DFT results

HfTa$_{2}$V$_{3}$N$_{6}$ [P$\bar{6}$m2] | HSE06 hybrid DFT | calculated bandgap 0.00 eV
Bi$_{2}$O$_{3}$ [R3m] | HSEsol | calculated bandgap 3.22 eV; vs expt.: Bi2O3 (α, monoclinic, P21/c): band gap 2.8 eV
ScAgSn [P$\bar{6}$m2], in the ScAgGa lattice | vdW-DF3-opt1 | calculated bandgap 0.00 eV
HP-clinoenstatite MgSiO$_{3}$, 4 GPa | DD-PBE0 | calculated bandgap 8.68 eV; vs expt.: MgSiO3 (enstatite, Pbca) at ambient pressure: band gap 8.8 eV (300 K, normal-incidence specular reflectance)
Rb$_{3}$CdH$_{5}$ [I4/mcm], (001) biaxial strain, ε = +2.4% | revM06 | calculated bandgap 5.66 eV
Gd₃RbK₂S₆ [No. 12] | PBEsol+SOC | calculated bandgap 1.60 eV
RbAlIn$_{2}$Cl$_{6}$ [R3] | DD-r2SCANH | calculated bandgap 5.56 eV
Al$_{2}$In$_{2}$PAsSb$_{2}$ [Fmm2], -1% axial strain in the [100] direction | TASK | calculated bandgap 0.95 eV
Li2ZnGeS2Se2 [C2] | HSE06 hybrid DFT | calculated bandgap 2.80 eV
VSe [P6$_{3}$/mmc], (0001) biaxial strain, ε = -0.8% | DFT-LDA (remark: not the ground state) | calculated bandgap 0.00 eV
InGaBAs$_{3}$ [Cm], in the InGaBP$_{3}$ lattice | DFT-LDA (remark: doubtful: the gap is so narrow that the bands may be crossed or inverted) | calculated bandgap 0.12 eV
NbS [Cmcm] | HSE12 | calculated bandgap 0.00 eV
K2FeGeTe4 [I-42m], +0.5% uniaxial strain along [001] | r2SCAN meta-GGA | calculated bandgap 0.23 eV
Al$_{3}$P$_{2}$Sb [I$\bar{4}$m2], (001) biaxial strain, ε = -2% | HSEsol | calculated bandgap 1.22 eV
Mo$_{4}$AlC$_{2}$As [P$\bar{6}$m2], in the Nb$_{4}$AlC$_{2}$As lattice | HSE06 hybrid DFT | calculated bandgap 0.00 eV
Zr3HfCN3 [Amm2] | HSE12s+SOC | calculated bandgap 0.00 eV
MgCr$_{2}$O$_{5}$ [Cmcm] | AM05 | calculated bandgap 0.00 eV
ZrO2 [C2/m] | DFT-LDA | calculated bandgap 4.05 eV; vs expt.: ZrO2 (phase not stated): band gap 5.8 eV (gate oxide)
In$_{2}$AlNP$_{2}$ [I$\bar{4}$m2], in the In$_{2}$AlNAs$_{2}$ lattice | HSE06 hybrid DFT | calculated bandgap 0.58 eV
hcp In, starting from the Cmcm structure | HSE06 hybrid DFT | calculated bandgap 0.00 eV; vs expt.: In (phase not stated): band gap 0 eV (a metal, no gap)
Mg$_{2}$Zn$_{5}$STe$_{6}$ [R3m] | vdW-DF-cx | calculated bandgap 0.51 eV
SrPbO2 [Pmmn] | LC-ωPBE | calculated bandgap 6.65 eV
AlPOTeSe$_{2}$ [P1] | DFT (PBEsol) | calculated bandgap 1.16 eV
MoAuAl [I4mm], in the NbAuAl lattice | HSE12s | calculated bandgap 0.00 eV
Hf$_{2}$V$_{3}$Pt [R$\bar{3}$m], +0.75% axial strain in the [0001] direction | HSEsol+SOC | calculated bandgap 0.00 eV
InB$_{2}$N$_{2}$P [I$\bar{4}$m2] | HSE06 hybrid DFT | calculated bandgap 1.01 eV
BaSiN2 [I-42d], +0.8% biaxial strain in the (110) plane | GW (G0W0@r2SCAN) | calculated bandgap 3.23 eV; vs expt.: unstrained BaSiN2 (Cmce): optical gap 4.1 eV (roughly, at an unstated temperature)
Cs$_{2}$AgRhF$_{6}$ [Fm$\bar{3}$m] | HSE06 hybrid DFT | calculated bandgap 3.52 eV
1T-TiS$_{2}$ [P$\bar{3}$m1] | HSE06+D3(BJ) | calculated bandgap 0.39 eV; vs expt.: band gap 0.3 eV (CdI2 type, single crystal)
YTlSnI6 [P312] | DFT-LDA | calculated bandgap 2.39 eV
ordered Hf$_{0.75}$Ti$_{0.25}$P [P3m1], 7.5 GPa | HSE06 hybrid DFT | calculated bandgap 0.00 eV
vacancy-ordered double perovskite Rb$_{2}$SnCl$_{6}$, +1% axial strain in the [001] direction | RS-DDH | calculated bandgap 5.47 eV; vs expt.: unstrained Rb2SnCl6 (Fm-3m): optical gap 4.42 eV (powder, diffuse reflectance)